{"formula": "Br4 Cl2 Se1 Tl2", "sg": "I4/m", "case": "(101) surface plane, t_film = 11.6 Å", "xc": "LDA", "EA [eV]": 4.94}
{"formula": "Cd2Si2PAs3", "sg": "C2", "case": "Se substituting for P, 1 in 4", "xc": "PBEsol", "substitutional energy [eV]": 0.60}
{"formula": "Hf6RhSn2", "sg": "P-62m", "case": "Nb substituting for Hf (13-fold site), 1 in 18", "xc": "rev-vdW-DF2", "remark": "doubtful: it includes the strain energy of another functional's geometry", "substitutional energy [eV]": 0.47}
{"formula": "Ta2W", "sg": "P-3m1", "case": "(11-20) surface, 9.1 Å film", "xc": "HSE06", "WF [eV]": 4.83}
{"formula": "NbV7B8", "sg": "C2", "xc": "PET-OMat-S (machine-learned potential)", "polycrystalline shear wave velocity [km/s]": 6.068, "θ_D from elastic constants [K]": 940.6}
{"formula": "Cd1 Mg2 S5 Zn2", "sg": "I4̄m2", "case": "(100) surface plane, t_film = 5.9 Å", "xc": "N12", "ionization potential (IP) [eV]": 5.76}
{"formula": "Au1 Cu4 Sc5", "sg": "P4/mmm", "case": "(110) surface plane, t_film = 9.2 Å", "xc": "r2SCAN", "WF [eV]": 3.59}
{"formula": "PbAt2", "sg": "P63mc", "case": "sheet, 1 layer", "xc": "SCAN", "conduction-band effective mass [mₑ]": 0.20}
{"formula": "wurtzite-stannite Cu₂HgSiS₄", "case": "As atom occupying a Cu lattice site (As(Cu)), site fraction 1/8", "xc": "PBEsol", "calculated widest DOS gap near the Fermi level E_F [eV]": 0.568, "calculated energy gap between occupied and unoccupied states [eV]": 0.568}
{"formula": "Mg3 Nb6 O11", "sg": "P3̄m1", "case": "P atom occupying an O lattice site (P(O)) (next to 1 Mg and 3 Nb), site fraction 1/22", "xc": "PBEsol+DMFT", "largest screened d-shell local moment in the paramagnetic phase [Bohr magnetons]": 0.085, "highest instantaneous on-site magnetic moment of the d electrons [Bohr magnetons]": 1.548}
{"formula": "Cu1 H2 Ti2", "sg": "I4/mmm", "case": "(100) surface plane, t_film = 7.8 Å", "xc": "r2SCAN", "surface formation energy [J m⁻²]": 1.93}
{"formula": "Y4SbBi3", "sg": "P2/c", "case": "Te substituting for Bi (site 3 of 3), 16.7% Te", "xc": "HSE06", "density of electronic states g(E) within roughly 0.4 eV on either side of the Fermi level [states/eV per atom]": 0.173}
{"formula": "Al1 Cu2 In1 S4", "sg": "I4̄2m", "case": "Zn atom occupying a Cu lattice site (Zn(Cu)), site fraction 1/8", "xc": "vdW-DF2", "substitutional energy [eV]": -0.13}
{"formula": "Ge1 O6 Pd2", "case": "F atom occupying an O lattice site (F(O)) (next to 2 Ge and 1 Pd) in a sheet, site fraction 1/30", "xc": "r2SCAN", "substitutional energy [eV]": -1.00}
{"formula": "Br2 S2 Zr1", "sg": "C2/m", "case": "two-dimensional structure, 1 layer thick", "xc": "LDA", "remark": "doubtful: it includes the strain energy of another functional's geometry", "heat of formation [eV per atom]": -1.53}
{"formula": "Hf6 V1 Zn5", "sg": "Cmmm", "case": "(010) surface plane, t_film = 6.9 Å", "xc": "PBEsol", "WF [eV]": 4.34}
{"formula": "Cr3 Fe1 Mo2", "sg": "R3̄m", "case": "neutral Cr vacancy (V(Cr)), calculated in a cell of 24 atoms", "xc": "PBEsol", "average outward movement of the atoms coordinating the defect site [angstrom]": -0.166, "maximum host-atom displacement [angstrom]": 0.201}
{"formula": "Ni5 Ta1", "sg": "Cmmm", "case": "(100) surface plane, t_film = 7.2 Å", "xc": "vdW-DF3-opt1", "remark": "doubtful: it includes the strain energy of another functional's geometry", "surface formation energy [J m⁻²]": 2.82}
{"formula": "Sr3NBi", "sg": "Pm-3m", "case": "S substituting for N, 1 in 7", "experimental value": "undoped Sr3NBi (Pm-3m): band gap 0.89 eV (powder, diffuse reflectance)", "xc": "PBEsol+D3", "calculated widest DOS gap near the Fermi level E_F [eV]": 0.364, "calculated energy gap between occupied and unoccupied states [eV]": 0.000}
{"formula": "HfNbMnCo", "sg": "F-43m", "xc": "r2SCAN", "density of electronic states g(E) within roughly 0.2 eV on either side of the Fermi level [states/eV per atom]": 0.493, "avg. Fermi velocity v_F [10⁵ m/s]": 3.697, "spin polarization near the Fermi level [%]": 61.79, "maximum spin magnetic moment on a single atom [Bohr magnetons]": 1.409}
{"formula": "Hf2 S8 Ti1 Zr1", "sg": "P3m1", "case": "neutral S vacancy (V(S)) (site 8 of 8), calculated in a cell of 36 atoms", "xc": "r²SCANh", "remark": "doubtful", "calculated widest DOS gap near the Fermi level E_F [eV]": 0.368, "net μ_spin per cell [Bohr magnetons]": 0.315, "maximum spin magnetic moment on a single atom [Bohr magnetons]": 0.088}
{"formula": "V2ReMoS8", "sg": "Pmm2", "case": "neutral S vacancy (next to 2 Mo and 1 V), 24-atom cell", "xc": "TM", "density of electronic states g(E) within roughly 0.4 eV on either side of the Fermi level [states/eV per atom]": 0.292, "spin polarization near the Fermi level [%]": -6.47, "net μ_spin per cell [Bohr magnetons]": 0.876, "maximum spin magnetic moment on a single atom [Bohr magnetons]": 0.469}
{"formula": "Cl3 Hg1 Tl1", "sg": "Pnma", "case": "(010) surface plane, t_film = 8.6 Å", "xc": "HSE06", "EA [eV]": 3.33}
{"formula": "Ba2Zn", "sg": "I4/mmm", "xc": "r²SCAN+SOC", "remark": "doubtful: it includes the strain energy of another functional's geometry", "heat of formation [eV per atom]": -0.15}
{"formula": "S4 Sn1 Zr1", "sg": "Cm", "case": "two-dimensional structure, 1 layer thick", "xc": "r²SCAN+D3(BJ)", "ionization potential (IP) [eV]": 6.92}
{"formula": "As4 Co3 Cu1 La2", "sg": "P4̄m2", "case": "Al atom occupying an As lattice site (Al(As)) (site 2 of 3), dopant: Al, 25%", "xc": "PBEsol+DMFT", "largest screened d-shell local moment in the paramagnetic phase [Bohr magnetons]": 0.785, "highest instantaneous on-site magnetic moment of the d electrons [Bohr magnetons]": 1.550}
{"formula": "Ag2 La5 Sb1", "sg": "I4/mcm", "case": "Li atom occupying an Ag lattice site (Li(Ag)), site fraction 1/8", "xc": "r2SCAN", "density of electronic states g(E) within roughly 0.4 eV on either side of the Fermi level [states/eV per atom]": 1.166}
{"formula": "Ru3 Si2 Ta1", "sg": "P4/mmm", "xc": "r²SCAN+SOC", "calculated band-gap energy [eV]": 0.00}
{"formula": "BaPt4B4", "sg": "I4/m", "case": "(001) surface, 5.3 Å film", "xc": "PET-OMat-S (machine-learned potential)", "surface formation energy [J m⁻²]": 1.14}
{"formula": "ordered Nb₂W₂.₅Mo₀.₅", "sg": "P4/mmm", "xc": "PBEsol", "density of electronic states g(E) within roughly 0.2 eV on either side of the Fermi level [states/eV per atom]": 0.496, "G_H [GPa]": 100.2, "Hill-averaged Young's modulus [GPa]": 266.5, "stiffness matrix element C11 [GPa]": 435.0, "stiffness matrix element C12 [GPa]": 176.2, "stiffness matrix element C13 [GPa]": 173.7}
{"formula": "Hf1 N1", "sg": "P6₃/mmc", "case": "(101̄0) surface plane, t_film = 8.1 Å", "experimental value": "Hf1 N1 (Fm-3m): work function 3.7 eV", "xc": "r2SCAN", "WF [eV]": 3.93}
{"formula": "TiW4", "sg": "I4/m", "case": "(110) surface, 19.9 Å film", "xc": "HSE06", "WF [eV]": 4.07}